Task: estimate the GGA-PBE result for Zn at the B position in BAlSb$_{2}$ (P$\bar{4}$m2) (25% Zn-doped).
Answer: lattice constant a 4.131 Å, lattice constant c 5.940 Å, mean distance from the doped site to its 4 nearest neighbours 2.586 Å and change in volume per atom 5.327 %

Q: What does GGA-PBEsol give for Cd at the Bi position in K$_{3}$BiO$_{3}$ (P2$_{1}$3) (1 of 4 replaced)?
A: The lattice constant a is 8.333 Å, the mean distance from the doped site to its 3 nearest neighbours is 2.081 Å and the change in volume per atom is -0.788 %.

Q: What does GGA-PBEsol give for SnGeO$_{4}$ (Cmmm)?
A: The lattice constant a is 6.451 Å, the lattice constant b is 6.560 Å, the lattice constant c is 3.056 Å, the density is 6.557 g/cm³, the mean distance to the nearest neighbour is 1.929 Å and the mean distance from Ge to its 6 nearest neighbours is 1.924 Å.

Q: What does GGA-PBEsol give for Y at the Zr position (site 1 of 3) in HfZr$_{3}$S$_{8}$ (Pm) (1 of 6 replaced)?
A: The lattice constant a is 6.470 Å, the lattice constant b is 3.792 Å, the lattice constant c is 9.734 Å, the mean distance from the doped site to its 7 nearest neighbours is 2.713 Å and the change in volume per atom is 1.585 %.

Task: estimate the r²SCAN result for Nb substituting for Ta in AgTaS3 (Cmcm) (1 in 6).
Answer: lattice constant a 3.388 Å, lattice constant b 14.13 Å, lattice constant c 7.784 Å, mean distance from the doped site to its 8 nearest neighbours 2.572 Å and change in volume per atom 0.045 %

Q: What does GGA-PBEsol give for a Ge-for-Al substitution (Ge_Al) (next to 4 Cu and 4 Ir) in IrCoCu2Al4 (#99) (with 25% germanium)?
A: The lattice constant a is 2.904 Å, the lattice constant c is 12.33 Å, the mean distance from the doped site to its 8 nearest neighbours is 2.672 Å and the change in volume per atom is 3.007 %.

Task: estimate the GGA-PBEsol result for CdSnSbBi (R3m).
Answer: lattice constant a 4.692 Å, lattice constant c 22.43 Å, density 6.545 g/cm³, mean distance to the nearest neighbour 2.817 Å and shortest distance between two atoms 2.741 Å

Task: estimate the GGA-PBEsol result for N at the O position (3-fold site) in HT-clinoenstatite magnesium metasilicate (4.17% N-doped).
Answer: lattice constant a 10.13 Å, lattice constant b 8.771 Å, lattice constant c 5.316 Å, mean distance from the doped site to its nearest neighbour 1.689 Å and change in volume per atom 0.710 %

Measurements on Mg (P63/mmc) find a = 3.2, c = 5.2 Å (hexagonal, 293 K) and a density of 1.74 g/cm³ (hex).
Task: estimate the GGA-PBEsol result for hcp magnesium.
Answer: lattice constant a 3.178 Å, lattice constant c 5.146 Å, density 1.793 g/cm³, mean distance to the nearest neighbour 3.160 Å and mean distance from Mg to its 12 nearest neighbours 3.169 Å

Task: estimate the PBE+D3(BJ) result for As at the Te position (6-fold site) in antimony telluride (R$\bar{3}$m) (16.7% As-doped).
Answer: lattice constant a 4.163 Å, lattice constant c 29.36 Å, mean distance from the doped site to its 6 nearest neighbours 2.909 Å and change in volume per atom -6.661 %

Q: What does PBE+D3(BJ) give for Re at the Mo position (site 3 of 4) in Mo$_{4}$S$_{7}$Se (P3m1) (1 of 16 replaced)?
A: The lattice constant a is 3.155 Å, the lattice constant c is 24.27 Å, the mean distance from the doped site to its 6 nearest neighbours is 2.457 Å and the change in volume per atom is -0.626 %.

Experiment gives Cs2SnCl6 (Fm-3m) a = 10.37 Å (K2PtCl6 type (J1_1)).
Q: What does GGA-PBE give for vacancy-ordered double perovskite cesium hexachlorostannate (Fm$\bar{3}$m)?
A: The lattice constant a is 10.73 Å, the density is 3.206 g/cm³, the mean distance to the nearest neighbour is 2.772 Å and the shortest distance between two atoms is 2.478 Å.

Q: What does r²SCAN give for As at the Ge position (next to 4 Ge) in SiGe (R$\bar{3}$m) (1 of 16 replaced)?
A: The lattice constant a is 3.934 Å, the lattice constant c is 38.27 Å, the mean distance from the doped site to its 4 nearest neighbours is 2.485 Å and the change in volume per atom is -0.091 %.

Q: What does GGA-PBEsol give for Sc$_{2}$CS (R3m)?
A: The lattice constant a is 3.702 Å and the lattice constant c is 19.64 Å.

Q: What does GGA-PBE give for Ge$_{3}$Si$_{5}$ (R3m)?
A: The lattice constant a is 3.945 Å and the lattice constant c is 38.62 Å.

Q: What does GGA-PBE give for N at the O position (next to 2 Ta) in Ba$_{2}$HfTaO$_{6}$ (P4/mmm) (3.33% N-doped)?
A: The lattice constant a is 4.162 Å, the lattice constant c is 8.303 Å, the mean distance from the doped site to its 2 nearest neighbours is 1.993 Å and the change in volume per atom is 0.153 %.

Task: estimate the rev-vdW-DF2 result for CoO$_{8}$I$_{2}$ (R$\bar{3}$).
Answer: lattice constant a 5.153 Å, lattice constant c 20.68 Å, density 4.616 g/cm³, mean distance to the nearest neighbour 1.827 Å and mean spacing of the layers 6.895 Å

Task: estimate the GGA-PBE result for P at the Ge position (site 9 of 15) in SnGe$_{15}$ (Cm) (1 of 30 replaced).
Answer: lattice constant a 15.21 Å, lattice constant b 4.120 Å, lattice constant c 14.13 Å, mean distance from the doped site to its 4 nearest neighbours 2.457 Å and change in volume per atom -0.357 %

Task: estimate the GGA-PBE result for MoN (P63/mmc).
Answer: lattice constant a 2.861 Å and lattice constant c 11.40 Å

Experimentally, ZrS3 (P21/m) has a = 5.134, b = 3.636, c = 9.003 Å (powder XRD, on the paper's own axes).
Task: estimate the rVV10 result for zirconium trisulfide (P2$_{1}$/m) (at a (001) biaxial strain of +2%).
Answer: lattice constant a 5.290 Å, lattice constant b 3.746 Å and lattice constant c 8.937 Å

Q: What does GGA-PBEsol give for RuPtCoAl3 (P4mm)?
A: The lattice constant a is 2.987 Å and the lattice constant c is 8.681 Å.

Q: What does GGA-PBE give for P substituting for Ge (site 1 of 2) in SnSi4C3Ge2 (R3m) (1 in 8)?
A: The lattice constant a is 3.492 Å, the lattice constant c is 44.24 Å, the mean distance from the doped site to its 4 nearest neighbours is 2.257 Å and the change in volume per atom is -1.123 %.

Task: estimate the GGA-PBEsol result for C at the N position (next to 3 Al and 1 In) in AlInN$_{2}$ (R3m) (12.5% C-doped).
Answer: lattice constant a 3.324 Å, lattice constant c 16.37 Å, mean distance from the doped site to its 4 nearest neighbours 2.057 Å and change in volume per atom 1.544 %

Task: estimate the GGA-PBE result for Sb at the S position in Mg$_{4}$Se$_{3}$S (Pm$\bar{3}$m) (1 of 4 replaced).
Answer: lattice constant a 5.489 Å, mean distance from the doped site to its 6 nearest neighbours 2.906 Å and change in volume per atom 2.842 %

Q: What does GGA-PBE give for Ag substituting for Si in Ge3SiO8 (Cmmm) (1 in 4)?
A: The lattice constant a is 6.334 Å, the lattice constant b is 6.321 Å, the lattice constant c is 5.754 Å, the mean distance from the doped site to its 6 nearest neighbours is 2.036 Å and the change in volume per atom is 3.289 %.

Q: What does GGA-PBEsol give for Zn5S3Se2 (Cm)?
A: The lattice constant a is 6.689 Å, the lattice constant b is 3.862 Å and the lattice constant c is 15.98 Å.

When LaMn2Ge2 (I4/mmm) is measured, a = 4.198, c = 10.985 Å (ThCr2Si2 type, powder, X-ray diffraction).
Q: What does GGA-PBE give for LaMn$_{2}$Ge$_{2}$ (I4/mmm)?
A: The lattice constant a is 4.056 Å and the lattice constant c is 11.13 Å.

Task: estimate the GGA-PBE result for Cl substituting for Te in ZnTe (R3m) (under +2% of biaxial strain in the (111) plane, 25% Cl).
Answer: lattice constant a 4.458 Å, lattice constant c 10.45 Å, mean distance from the doped site to its 4 nearest neighbours 2.697 Å and change in volume per atom -0.861 %

Task: estimate the GGA-PBE result for W substituting for Mo in Mo4GaS8 (F-43m) (1 in 8).
Answer: lattice constant a 9.813 Å, mean distance from the doped site to its 9 nearest neighbours 2.595 Å and change in volume per atom -0.029 %

Q: What does r²SCAN give for As at the Si position in TiPtSi (Pnma) (12.5% As-doped)?
A: The lattice constant a is 6.368 Å, the lattice constant b is 3.805 Å, the lattice constant c is 7.375 Å, the mean distance from the doped site to its 9 nearest neighbours is 2.630 Å and the change in volume per atom is 0.798 %.

Task: estimate the GGA-PBE result for Fe4GeSi3 (R3).
Answer: lattice constant a 6.362 Å, lattice constant c 7.863 Å, density 6.873 g/cm³, mean distance to the nearest neighbour 2.309 Å and mean distance from Ge to its 13 nearest neighbours 2.606 Å

Q: What does GGA-PBEsol give for N substituting for O (next to 3 Cd and 1 Mg) in MgCdZnO3 (P3m1) (1 in 18)?
A: The lattice constant a is 3.339 Å, the lattice constant c is 16.45 Å, the mean distance from the doped site to its 4 nearest neighbours is 2.108 Å and the change in volume per atom is 0.071 %.